| Crystal | Space group | Case | measured | Theory | Remark | Result |
|---|---|---|---|---|---|---|
| WC-type NbN | P-6m2 | (11-20) surface, 8.9 Å film | - | LDA | doubtful: it includes the strain energy of another functional's geometry | surface energy 3.5 J/m² |
| ordered PdGe0.5Si0.5(1 0 0) surface | No. 31 | 6.9 Å film | - | GGA-PBEsol | - | mean distance to the nearest neighbour 2.406 Å; distance between the film's outermost nuclei 5.144 Å; shortest distance between two atoms 2.339 Å |
| SnBiSbTe4 | No. 160 | sheet, 1 layer | - | rev-vdW-DF2 | - | mean distance to the nearest neighbour 3.052 Å; height between the outermost atoms 11.45 Å; lattice constant a 4.355 Å |
| B3N2P | No. 156 | - | - | LDA | - | density of states within about 0.4 eV of the Fermi level 0.055 states/eV per atom |
| AuCuSb2(10-10) surface | No. 164 | 3.8 Å film | - | GGA-PBEsol | - | density of states within about 0.2 eV of the Fermi level 0.243 states/eV per atom |
| Ni2Cu3 | No. 12 | - | - | GGA-PBEsol | - | shortest distance between two atoms 2.439 Å |
| Ge2NBr | No. 31 | sheet, 1 layer | - | rVV10 | - | computed band gap 1.1 eV |
| HfVSi | No. 129 | Zr substituting for Hf, 25% Zr | - | r²SCAN | - | lattice constant a 3.653 Å; lattice constant c 7.168 Å; mean distance from the doped site to its 5 nearest neighbours 2.733 Å; change in volume per atom 0.802 % |
| L11 PtCu | No. 166 | - | - | GGA-PBE | - | volume 14 Å³ per atom |
| Al2SiO5 | No. 58 | neutral O vacancy (site 2 of 4), 32-atom cell | undoped Al2SiO5 (andalusite, Pnnm): band gap 9.2 eV (300 K, normal-incidence specular reflectance) | GGA-PBEsol | - | computed widest gap near the Fermi level 3.848 eV; computed gap between filled and empty levels 3.848 eV |
| ordered Mg0.5Zn0.5O(11-20) surface | No. 166 | 7.6 Å film | Mg0.5Zn0.5O (alloy, P63mc): band gap 4.5 eV (film) | LDA | - | computed smallest direct gap 0.584 eV |
| Hf2CN | No. 123 | - | - | r²SCAN | - | volume 12 Å³ per atom |